| Formula | Symmetry | System | Functional | Remark | Result | measured |
|---|---|---|---|---|---|---|
| gamma′-Cu3Al | - | (100)-oriented surface, thickness t = 6.3 Å | r2SCAN | - | density of states within about 0.2 eV of the Fermi level 0.403 states/eV per atom | - |
| GaAlNAs | P3m1 | neutral Li at an interstitial site (Li_i), 32-atom cell, chemical potentials of the pure elements | TPSS | doubtful: it includes the strain energy of another functional's geometry | formation energy -0.07 eV | - |
| ordered Cd0.5Zn0.5Se | P-4m2 | - | LDA | - | lattice constant a 4.065 Å; lattice constant c 5.832 Å | - |
| InGaO3 | R-3 | (10-11)-oriented surface, thickness t = 8.6 Å | r2SCAN | - | electron affinity 4.97 eV | - |
| ordered W0.25Mo0.75S2 | Pmm2 | Mo-site Sc (Sc_Mo) (site 2 of 3), sublattice concentration 1/6 | HSE06 | doubtful: the moment doesn't fit the electron count, so bands are partly filled on this k-mesh | net spin moment of the cell 2.5 μB; largest spin moment on one atom 0.570 μB | - |
| TaVNbWO8 | Imm2 | - | r2SCAN | doubtful: it includes the strain energy of another functional's geometry | formation energy -2.59 eV per atom | - |
| GeSi2N4 | Pm | Sb substituting for Ge (site 1 of 2), 1 in 4 | PBE | doubtful | substitution energy 4.24 eV | - |
| C54 TiGe2 | Fddd | - | LDA | doubtful: it includes the strain energy of another functional's geometry | formation energy -0.53 eV per atom | - |
| rocksalt muriate of potash | - | (001)-oriented surface, thickness t = 9.3 Å | PBE+D3(BJ) | - | electron affinity 1.19 eV | KCl (Fm-3m): electron affinity 0.38 eV (single crystal, additively coloured crystal with K colloids, 300-450 C, assuming metal work function 2.2 eV, electronic conductivity temperature dependence) |
| trigonal tellurium | P3_121 | (0001)-oriented surface, thickness t = 21.8 Å | HSEsol | - | calculated band gap 0.00 eV | bulk Te (P3221): band gap 0.33 eV |
| BiSbTeSe2 | - | isolated sheet | SCAN | doubtful: it includes the strain energy of another functional's geometry | energy of mixing from BiSbTe3 and BiSbSe3 as such sheets 17.17 meV/atom | - |
| zincblende zinc monosulfide | F-43m | (110)-oriented surface, thickness t = 13.3 Å | LDA | - | electron affinity 3.84 eV | electron affinity 3.8 eV ((110) face, photoemission ionisation energy minus band gap) |
| SnHfGe2 | R3m | (11-20)-oriented surface, thickness t = 8.7 Å | PBE | doubtful: the cells may differ in a second way, such as a distortion that only some of them made, so their differences needn't come from the stated change | work function 4.38 eV | - |
| Ti4PtNi3Si4 | Pm | neutral vacancy on the Ni sublattice (V_Ni) (site 1 of 3), 24-atom host supercell | r2SCAN+rVV10 | - | density of states within about 0.4 eV of the Fermi level 0.534 states/eV per atom | - |
| ordered CdS0.25Se0.25Te0.5 | R3m | Te-site Sb (Sb_Te) (site 2 of 2), sublattice concentration 1/8 | PBE | - | lattice constant a 4.460 Å; lattice constant c 44.36 Å; mean distance from the doped site to its 4 nearest neighbours 2.781 Å; change in volume per atom -0.330 % | - |
| ordered Mg0.5Cd0.5Se0.75Te0.25 | P3m1 | (11-20)-oriented surface, thickness t = 11.0 Å | PBE | - | surface energy 0.26 J/m² | - |
| Sc2AlN3 | C2/m | neutral H at an interstitial site (H_i), 36-atom host supercell | LDA | - | largest shift of a host atom 0.265 Å | - |
| InGaAlP3 | Cm | - | PBEsol | - | bulk modulus 79 GPa | - |
| Ta2NbP3 | Amm2 | - | PBEsol | - | volume 15.5 Å³ per atom | - |
| carborundum | P6_3/mmc | (10-10)-oriented surface, thickness t = 4.9 Å | PBEsol | - | surface energy 2.92 J/m² | SiC (hexagonal, P63mc): mean surface energy 3 J/m² |
| HfTiO4 | Pmn21 | (100) surface, 3.9 Å film | PBE | - | ionization potential 7.42 eV | - |
| FePt | - | (110) film, about 8 Å thick, with Mo for the outermost Fe | WC | doubtful | calculated band gap 0.00 eV | - |
| Nb3CN2 | P-6m2 | - | PBE | - | lattice constant a 2.991 Å; lattice constant c 8.611 Å; density 7.931 g/cm³; mean distance to the nearest neighbour 2.232 Å; shortest distance between two atoms 2.226 Å | - |
| 211 MAX phase vanadium aluminium carbide | - | Al-site Pb (Pb_Al), sublattice concentration 1/8 | r2SCAN | - | lattice constant a 2.913 Å; lattice constant c 13.15 Å; mean distance from the doped site to its 12 nearest neighbours 2.852 Å; change in volume per atom 2.241 % | - |
| HfWC | P3m1 | (11-20)-oriented surface, thickness t = 7.7 Å | PBEsol | - | surface energy 3.23 J/m² | - |
| W2MoSi6 | Fmmm | (001)-oriented surface, thickness t = 13.7 Å | PBE | - | calculated band gap 0.00 eV | - |
| Sn4Pb3GeSe8 | - | isolated sheet | PBE | - | energy of mixing from SnGeSe2 and SnPbSe2 as such sheets 0.335 meV/atom | - |
| K3B2Ta2NbO12 | Amm2 | - | PBEsol | - | lattice constant a 3.902 Å; lattice constant b 15.27 Å; lattice constant c 8.814 Å | - |
| Zr3CN | R-3 | (0001)-oriented surface, thickness t = 5.3 Å | PBEsol | - | mean distance to the nearest neighbour 2.114 Å; distance between the film's outermost nuclei 3.771 Å; shortest distance between two atoms 2.083 Å | - |
| Mg3Sc | - | (111) surface slab, about 8 Å thick, with palladium in place of the outermost magnesium | PBE | - | density of states within about 0.2 eV of the Fermi level 0.826 states/eV per atom | - |
| AgAuIn2O4 | P-6m2 | (11-20)-oriented surface, thickness t = 8.2 Å | PBE+D3 | doubtful: it includes the strain energy of another functional's geometry | surface energy 1.28 J/m² | - |
| MnFeGe2 | P2_1 | (001)-oriented surface, thickness t = 14.1 Å | PBE | - | density of states within about 0.2 eV of the Fermi level 0.640 states/eV per atom; spin polarisation near the Fermi level -41.35 %; largest spin moment on one atom 2.474 μB | - |